Computed values

- AsGa3Sb2 in #156: PBEsol energy of formation -0.16 eV per atom
- Ta3Te8V in #156: MACE-MPA-0 (machine-learned potential) (remark: doubtful: it includes the strain energy of another functional's geometry) energy of formation -0.34 eV per atom
- Ta3Cr3C4 in P3m1: PBE energy of formation -0.24 eV per atom
- GeNi3PdSi in #156: revPBE (remark: doubtful: it includes the strain energy of another functional's geometry) energy of formation -0.34 eV per atom
- Ge11Sn5 in #6: PET-OMat-S (machine-learned potential) energy of formation 0.06 eV per atom
- Bh CoPt: PBEsol energy of formation -0.01 eV per atom [experiment: CoPt (P4/mmm): formation enthalpy = -0.13 eV/atom (thermochemical compilation)]
- PdPt3Si4 in #6: PBE energy of formation -0.64 eV per atom
- Ga3In5Se8 in #156: rev-vdW-DF2 energy of formation -0.49 eV per atom
- Cd3Se4Zn in #166: r2SCAN energy of formation -0.62 eV per atom
- AsB2N in #187: SevenNet-0 (machine-learned potential) (remark: doubtful: it includes the strain energy of another functional's geometry) energy of formation 0.72 eV per atom
- Cd2GeO8Zn5 in #156: PBEsol energy of formation -1.21 eV per atom
- B2FePt in #26: WC (remark: doubtful: it includes the strain energy of another functional's geometry) energy of formation -0.13 eV per atom
- MoSi8Ti2V in #123: PET-OMat-S (machine-learned potential) energy of formation -0.41 eV per atom
- Ge3O8Si in #65: PBE energy of formation -1.85 eV per atom
- S7SeSn3Ti in #156: PBE+D3(BJ) energy of formation -0.69 eV per atom
- InLiSe in #123: PBEsol energy of formation -0.48 eV per atom